DFT results

compound; space group; case; functional; remark; result; measured
Mo₃Zn₂O₈; P6₃mc, #186; -; vdW-DF-cx; -; "cell parameter a 5.758 Å; lattice constant c 9.923 Å"; a = 5.776 Å (synchrotron powder diffraction)
Cu₃MgO₆H₆Cl₂; P-3m1, #164; -; BLYP; -; "cell parameter a 6.413 Å; lattice constant c 5.973 Å"; a = 6.273, c = 5.747 Å (293 K, diffraction)
Ga2SnGeS6; Fdd2; on the r2SCAN+rVV10 structure; r²SCAN0; -; computed bandgap 3.09 eV; -
marcasite-type ruthenium diarsenide; Pnnm, #58; structure relaxed at the r²SCAN level; G₀W₀@PBE; -; computed smallest direct band-gap energy E_g,dir 1.04 eV; -
tetragonal thallium monosulfide; I4/mcm, #140; -; MS2; -; "cell parameter a 7.815 Å; lattice constant c 6.847 Å"; a = 7.79, c = 6.8 Å (TlSe type (B37), tetragonal, X-ray diffraction)
delafossite CuInO2; R-3m; -; revPBE; -; "cell parameter a 3.385 Å; lattice constant c 17.591 Å"; a = 3.292, c = 17.388 Å (diffraction)
CoB; Pnma; -; optB88-vdW; -; spin magnetic moment μ_S on the cobalt atom 0.00 μ_B; -
thallium bismuth telluride; R-3m, #166; r2SCAN+rVV10 optimized structure; PBEsol with ACBN0's U's; -; computed bandgap 0.55 eV; -
L12 Pd3Sn; Pm-3m; -; r2SCAN; -; cohesive energy per atom 4.39 eV per atom; -
chalcopyrite ZnSiP2; I-42d; -; r²SCAN+rVV10; -; static ε_r 11.2; static permittivity 11.52 (average over crystal directions)
orthorhombic barium bromide; -; -; HSE06+D3; -; atomic volume 32.7 Å³ per atom; volume 33.90 Å³/atom (diffraction)
colquiriite-type LiSAF; -; -; PBEsol; -; heat of formation -3.59 eV per atom; -
K₄GeP₄S₁₂; C2/c, #15; -; PBE0; -; computed smallest direct band-gap energy E_g,dir 4.15 eV; -
Lu5Sn3; P63/mcm; -; revPBE; -; atomic volume 27.1 Å³ per atom; -
ZrSe3; P21/m; -; vdW-DF2; -; computed smallest direct band-gap energy E_g,dir 0.73 eV; -
Hf3Ge2; P4/mbm; -; r²SCAN+rVV10; -; cohesive energy per atom 6.43 eV per atom; -
Zr2Ga; I4/mcm; -; rev-vdW-DF2; -; magnetization M 0.00 Bohr magnetons per atom; -
rock-salt NaF; Fm-3m; -; rVV10; -; cell parameter a 4.634 Å; a = 4.62 Å (298 K)
SnP₂S₆; R3, #146; r2SCAN+rVV10 optimized structure; DD-r²SCANH with spin-orbit coupling; -; computed bandgap 2.51 eV; band gap 2.3 eV (layered rhombohedral R3, single crystal, UV-Vis-NIR transmission)
1T-vanadium diselenide; -; -; revPBE; -; spin magnetic moment μ_S on the vanadium atom 0.91 μ_B; -
Au₂Er; I4/mmm, #139; -; vdW-DF-cx; -; heat of formation -0.92 eV per atom; -
c-zirconia; -; -; PBE+D3; -; atomic volume 11.0 Å³ per atom; volume 10.99 Å³/atom (diffraction)
cubic Laves phase Fe₂Y; -; -; optB86b-vdW; -; cell parameter a 7.182 Å; a = 7.357 Å (C15 cubic Laves phase, 300 K, powder XRD)
phosphorus pentaselenide; P2₁/c, #14; -; SCAN; -; computed bandgap 1.55 eV; -
tetragonal Nb₅Ge₃; -; -; r²SCANh; -; magnetization M 0.00 Bohr magnetons per atom; -
α-MnAs; P63/mmc; -; revPBE; -; "spin magnetic moment μ_S on the manganese atom 3.15 μ_B; spin magnetic moment μ_S on the arsenic atom 0.13 μ_B"; ordered moment 2.7 μB (powder, for Mn, 293 K, form factor extrapolated to H = 0, neutron diffraction), ordered moment 0.23 μB (NiAs type, for As, induced, antiparallel to Mn moment, neutron diffraction)
RbScSe₂O₆; P6₃mc, #186; -; B3LYP; -; heat of formation -1.86 eV per atom; -
Ga₄Mn; Im-3m, #229; -; AM05; -; heat of formation -0.19 eV per atom; -
monoclinic germanium phosphide; -; -; RPBE; it relaxed far from the starting structure; computed bandgap 1.51 eV; band gap 0.9 eV
Nb₃Se₅Cl₇; P2₁/m, #11; r2SCAN+rVV10 optimized structure; LAK; -; computed smallest direct band-gap energy E_g,dir 1.46 eV; band gap 1.49 eV (monoclinic, 300 K)
SiS2-type beryllium chloride; -; -; r²SCANh; -; atomic volume 23.7 Å³ per atom; volume 22.58 Å³/atom (diffraction)
bismuthinite (bismuth sulfide); Pnma, #62; -; revPBE; "it relaxed far from the starting structure; of the electrons alone, at long wavelengths"; "optical refractive index 2.67; birefringence Δn 1.26"; -